DFT results

crystal  symmetry  system  measured  functional  mean atomic volume [Å3/atom]
fluorite-type PtAl2  Fm-3m  -  volume 17.20 Å³/atom (diffraction)  DFT (PBE)  17.6
rocksalt NbC  -  at 1.5 GPa  NbC (Fm-3m) at ambient pressure: volume 11.16 Å³/atom (diffraction)  PET-MAD-S 1.6 (machine-learned potential)  11.3